Q: What does DFT (r2SCAN) give for Mo6SbS8 [R-3] (remark: doubtful: it includes the strain energy of another functional's geometry)?
A: The formation energy is -0.70 eV per atom.

Q: What does PBE+D3(BJ) give for cubic ZnS (remark: doubtful: it includes the strain energy of another functional's geometry)?
A: The formation energy is -0.91 eV per atom.
In experiments on it, the formation enthalpy is -206.1 kJ/mol.